DFT results

Within hybrid DFT (HSE06), B3P2Sb [P3m1] (+0.5% biaxial strain in the (0001) plane) is found to have a cell volume per atom of 13.7 Å³/atom. Within hybrid DFT (HSE06), orthorhombic indium monochloride [Cmcm] (-0.75% equibiaxial strain in (001)) is found to have a calculated bandgap of 1.71 eV. Within EAM (force field), MoSi2-type Ti2Pd is found to have a cell volume per atom of 17.2 Å³/atom. Experiment gives it a volume of 16.00 Å³/atom (diffraction). Within hybrid DFT (HSE06), Ti4PdPt3Ge4 [P-43m] is found to have a calculated bandgap of 1.38 eV. Within DFT (r2SCAN), monoclinic molybdenum diarsenide [C2/m] is found to have a cell volume per atom of 17.0 Å³/atom. In experiments on MoAs2 (C2), the volume is 16.77 Å³/atom (diffraction). cubic magnesium gallium oxide (MgGa5O8) [F-43m] was studied in hybrid DFT (HSE06), where its calculated bandgap equals 0.00 eV. GaAlB2P4 [Pm] (-2.4% biaxial strain in the (100) plane, other dimensions held) was studied in hybrid DFT (HSE06), where its wavenumber of the lowest-lying optical phonon at the Brillouin zone centre (negative if imaginary) equals 80.42 cm^-1. tetragonal lutetium zirconium indium oxide (Lu2ZrInO) [P4/mmm] was studied in HSEsol+SOC, where its calculated bandgap equals 0.00 eV. Within r2SCAN+D3(BJ), monoclinic La4AsPI4 [C2/m] (remark: without LO-TO splitting) is found to have a highest phonon wavenumber at q = 0 (without LO–TO splitting) of 259 cm^-1. Within DFT (r2SCAN), tetragonal ordered Mg0.5Zn0.5Hf0.25Zr1.75 [I4mm] is found to have a wavenumber of the lowest-lying optical phonon at the Brillouin zone centre (negative if imaginary) of 76.87 cm^-1. tetragonal titanium niobium antimonide (TiNbSb) [I4/mmm] was studied in DFT (r2SCAN), where its D_calc equals 7.445 g/cm^3, its average nearest-neighbor distance equals 2.809 Å, its length of lattice vector a equals 4.032 Å, its lattice constant c equals 14.41 Å and its average Nb-site bond length (12 nearest neighbors) equals 2.944 Å. Within B1WC, AgAuI2 [C2/m] is found to have a wavenumber of the lowest-lying optical phonon at the Brillouin zone centre (negative if imaginary) of -33.54 cm^-1. cubic gadolinium gallium oxide (Gd3GaO) [Pm-3m] was studied in MACE-MPA-0 (machine-learned potential) (remark: not the ground state; without LO-TO splitting), where its highest phonon wavenumber at q = 0 (without LO–TO splitting) equals 339 cm^-1. Within hybrid DFT (HSE06), tetragonal ordered AlSb0.5As0.5 [P4/mmm] is found to have a cell volume per atom of 20.8 Å³/atom. triclinic Sn3GeRuP4 [P1] was studied in hybrid DFT (HSE06), where its cell volume per atom equals 20.8 Å³/atom. Within DFT (PBEsol), hexagonal lutetium rhodium boride (LuRh3B2) [P6/mmm] is found to have an enthalpy of formation of -0.73 eV per atom.